Crystal; Symmetry; Case; Method; Remark; Result; experiment
monoclinic InGaNAs; Cm; -; LDA; -; V/N 19.6 Å3/atom; -
monoclinic CO2; C2/c; -; GLLB-SC; -; calculated min. direct gap 10.87 eV; -
cubic Rb2S; -; -; r²SCAN; -; wavenumber of the lowest-lying optical phonon at the Brillouin zone centre (negative if imaginary) 82.10 cm^-1; -
monoclinic ordered W0.75Mo0.25; P2/m; -0.75% [100] uniaxial strain; PBEsol; -; V/N 15.6 Å3/atom; -
γ-TiH; P42/mmc; -; PBEsol; -; ΔHf -0.44 eV/atom; -
tetragonal CoGa3; P4_2/mnm; -1% [100] uniaxial strain; PW91; -; DOS near EF (about ±0.4 eV) 0.396 states/eV per atom; -
tetragonal MgNb2O6; P-42_1m; -; PBE; -; "theoretical density 4.788 g/cm³; average nearest-neighbor distance 1.935 Å; a 4.759 Å; cell length c 9.375 Å"; MgNb2O6 (columbite, Pbcn): density 5.04 g/cm³
orthorhombic ordered Ba1.5Sr0.5ZrO4; Amm2; -1.5% [001] uniaxial strain; PBE; -; V/N 17.1 Å3/atom; -
tetragonal ordered Hf0.5Zr0.5O2; P-4m2; +1.6% equibiaxial strain in (001); LDA; -; V/N 11.0 Å3/atom; -
trigonal GaAlNP; P3m1; -1% equibiaxial strain in (0001); LDA; -; V/N 14.6 Å3/atom; -
hexagonal K5AgTe3; P-62m; -; PBEsol; -; V/N 42.6 Å3/atom; -
Pb2ZrTiO6; P4mm; -; LDA; -; V/N 13.0 Å3/atom; -
cubic Sc; Im-3m; -; PBEsol; -; "DOS near EF (about ±0.2 eV) 2.513 states/eV per atom; average vF 2.328 10⁵ m/s"; -
KFe4Sb12; Im-3; -; PBE; -; highest spin moment of any atom 0.830 μB; -
monoclinic HfPtSe4; P2/m; -1.6% equibiaxial strain in (100); MACE-MPA-0+D3(BJ) (machine-learned potential); -; V/N 22.5 Å3/atom; -
monoclinic ordered InP0.8As0.2; Cm; -; PBEsol; -; ΔHf -0.20 eV/atom; -
wurtzite CdS; P6_3mc; -; MACE-MPA-0 (machine-learned potential); -; V/N 26.3 Å3/atom; volume 25.12 Å³/atom (diffraction)
monoclinic ordered Sn0.5Ge0.5Se0.25S0.5Te0.25; Pm; ε = +1.6% along [001], all other strain components zero; LDA; -; hole effective mass (harmonic mean over directions) 0.412 m_e; -
tetragonal K2CoPtF6; P4/mmm; -; PBEsol; -; ΔHf -1.81 eV/atom; -
orthorhombic GeSc2Se2Te2; Imm2; -; PBE; doubtful: it includes the strain energy of another functional's geometry; ΔHf -0.97 eV/atom; -
monoclinic In2Ga5P2Sb5; Cm; keeping the In2Ga5As2Sb5 lattice; PBEsol; -; "average nearest-neighbor distance 2.563 Å; avg. NN distance at the P site (4 neighbors) 2.488 Å"; -
rhombohedral ordered Na0.5Li0.5BiO3; R32; -; PBEsol; doubtful; hole effective mass (harmonic mean over directions) 3.354 m_e; -
rhombohedral ordered Sc0.5In0.5N; R-3m; +1.2% equibiaxial strain in (0001); PBEsol; -; "E_strained − E_unstrained 4.373 meV atom⁻¹; mean biaxial stress (tension positive) 5.036 GPa"; -
1T-SnSe2; P-3m1; -; PBEsol0; -; calculated min. direct gap 1.961 eV; smallest direct gap 1.97 eV (CdI2 type, single crystal, 77 K, allowed direct transitions, optical absorption edge)